First-principles data

PbFeCrO$_5$ in C2/m by PBE+U → cell volume per atom 17 Å3/atom
AsI$_3$ (arsenic triiodide), 2D sheet by PET-MAD-S 1.6 (machine-learned potential) → lowest optical phonon frequency at Γ (imaginary shown as negative) -26.99 cm-1
K$_2$Se (potassium selenide) in Fm$\bar{3}$m, on the lattice of Rb2Se by DFT (r2SCAN) → calculated lowest direct bandgap 2.282 eV
Sc$_2$PBr in P4/mmm by SevenNet-0 (machine-learned potential) → cell volume per atom 19 Å3/atom
GaAlP2 in R3m by SevenNet-0 (machine-learned potential) → cell volume per atom 21 Å3/atom
CdZn3O4 in Cm, +2% uniaxial strain along [100] by HSE06@PBE → calculated lowest direct bandgap 1.847 eV [lab value: CdZn3O4 (alloy, P63mc): band gap = 2.46 eV (film, near-band-edge luminescence)]
WTiMoS6, sheet, +0.5% uniaxial strain in its plane, at right angles to a shortest lattice vector by CHGNet 0.3.0 (machine-learned potential) → E(ε) − E(0) 0.154 meV atom⁻¹, uniaxial membrane stress (negative in compression) 0.328 N/m
In3GaSbP3 in R3m, -1.5% biaxial strain in the (0001) plane by DFT (r2SCAN) → calculated band gap 0.4 eV
SnHfSr$_2$O$_6$ in C2/m by DFT-PBEsol → effective mass of electrons 0.38 m_e
TiO$_2$ (titanium dioxide) in I4/m by DFT-PBE → calculated band gap 1.6 eV [lab value: TiO2 (phase not stated): band gap = 3.05 eV (at T above 800 K)]
cubic perovskite MoCaO$_3$ by PET-MAD-S 1.6 (machine-learned potential) → G$_H$ 59.97 GPa, E$_{VRH}$ 162.8 GPa, single-crystal elastic constant C11 344.7 GPa, single-crystal elastic constant C12 112.6 GPa, single-crystal elastic constant C44 37.26 GPa, ν$_H$ 0.357
Ni$_2$SiAl in P4/mmm, on the lattice of Ni2GaAl by DFT (LDA) → calculated band gap 0.0 eV
NiAs-type chromium antimonide, at 10 GPa by DFT-PBEsol → lowest optical phonon frequency at Γ (imaginary shown as negative) 165.1 cm-1
ordered Ge$_{0.1875}$Si$_{0.8125}$ in Cm by DFT-PBE (remark: doubtful) → effective mass of electrons 0.29 m_e
V$_5$ZrCN$_5$ in P3m1, +2% biaxial strain in the (0001) plane by DFT-PBE → calculated band gap 0.0 eV
ordered Sc$_{0.5}$Al$_{0.5}$N in P4/mmm, +1.5% shear strain between [100] and [001] by hybrid DFT (HSE06) → calculated band gap 1.8 eV